DFT results

r2SCAN meta-GGA run on BaMn2P2 (No. 164) (remark: doubtful: it relaxed to a cell whose proportions differ from the given one's by over 8%) finished: volume per atom = 23.8 Å³/atom [experiment: BaMn2P2 (I4/mmm): volume 21.29 Å³/atom (diffraction)]
GGA-PBEsol run on MnCo2Sn (Fm-3m), +3% biaxial strain in the (001) plane, other dimensions held finished: DOS within ~0.2 eV of EF = 0.386 states/eV per atom, average electron speed at the Fermi level = 4.829 10⁵ m/s, spin polarisation in the vicinity of the Fermi level = 66.37 %, maximum atom-resolved spin moment = 3.242 μB, E_strain = 27.72 meV atom⁻¹, average in-plane normal stress (+ tensile, − compressive) = 10.72 GPa [experiment: unstrained MnCo2Sn (L2_1, Fm-3m): ordered moment 4 μB (for Mn)]
PET-OMat-S (machine-learned potential) run on Ta3W5 (No. 229) finished: lowest zone-centre optic mode frequency (negative when imaginary) = 131.6 cm^-1
DFT-LDA run on PbS2Sn (No. 8) finished: volume per atom = 24.8 Å³/atom